First-principles data

rMS-RPBEl predicts that the (110) face of tetragonal Rh3NbTi2 [P4/mmm] (6.2 Å film) has a theoretical band gap of 0.0 eV.

rev-vdW-DF2 predicts that the (001) face of cubic IrBaGe [P2_13] (10.1 Å film) has a theoretical band gap of 0.0 eV.

DFT (r2SCAN) predicts that the (010) face of monoclinic ordered Mg0.5Cd0.5Se0.5Te0.5 [Cc] (8.8 Å film) has a theoretical band gap of 2.5 eV.

hybrid DFT (HSE06) gives the (100) face of tetragonal CaCs2I4 [I4/mmm] (15.1 Å film) a theoretical band gap of 4.5 eV.

hybrid DFT (HSE06) gives the (100) face of hashemite (CrBaO4) (13.5 Å film) a theoretical band gap of 4.1 eV. In experiments on bulk CrBaO4 (Pnma), the band gap is 2.63 eV (powder, UV-visible diffuse reflectance).

DFT (r2SCAN) predicts that the (100) surface of Zr4TiIn3 [I4/mmm] (8.7 Å film) has a theoretical band gap of 0.0 eV.

DFT-PBEsol predicts that the (110) face of tetragonal SnAuMg2 [P4/mmm] (13.8 Å film) has a theoretical band gap of 0.0 eV.

DFT (LDA) predicts that a film with its surfaces parallel to the (10-10) planes of Ga6YCa2 (about 13 Å thick ({11-20} on the underlying hexagonal axes), with Sr for the outermost Ca) has a theoretical band gap of 0.0 eV.

hybrid DFT (HSE06) gives the (11-20) face of rhombohedral ordered BaS0.25Se0.75 [R-3m] (6.9 Å film) a theoretical band gap of 1.9 eV.

DFT (r2SCAN) gives tetragonal Sn3La4Sr2O2 [I4/mmm] a theoretical band gap of 0.0 eV.

hybrid DFT (HSE06) gives cubic LiI [Fm-3m] a theoretical band gap of 5.3 eV. In experiments on it, the band gap is 6.1 eV (NaCl structure).

hybrid DFT (HSE06) predicts that the (010) surface of Cs2Li3I5 [C2/m] (9.3 Å film) has a theoretical band gap of 4.7 eV.